Al₂CuO₄ spinel was studied in PBE+U, where its average volume per atom equals 9.7 Å^3/atom. Measurements on it find a volume of 9.33 Å³/atom (diffraction).

Within GGA-PBE, monoclinic CoZr₂P (P2₁/m) is found to have an average volume per atom of 16.7 Å^3/atom.